{"formula": "CuAu-I-type PtMn", "xc": "HSE", "remark": "doubtful: the run may have ended in a false, metastable or unconverged electronic or spin state", "near-Fermi-level density of states (DOS, window half-width ≈ 0.4 eV) [states/eV per atom]": 0.256}
{"formula": "wurtzite magnesium telluride", "case": "-1.5% uniaxial deformation along [11-20]", "experiment": "unstrained MgTe (P63mc): volume = 33.00 Å³/atom (diffraction)", "xc": "PET-OMat-S+D3(BJ) (machine-learned potential)", "volume per atom [Å³/atom]": 32.9}
{"formula": "Ga5Al3Se5S3", "sg": "P3m1", "case": "at 6 GPa", "xc": "r²SCAN+D3(BJ)", "remark": "doubtful", "average electron effective mass [mₑ]": 0.70}
{"formula": "MoZn6", "sg": "Fm-3m", "xc": "vdW-DF-cx", "bulk modulus B [GPa]": 113}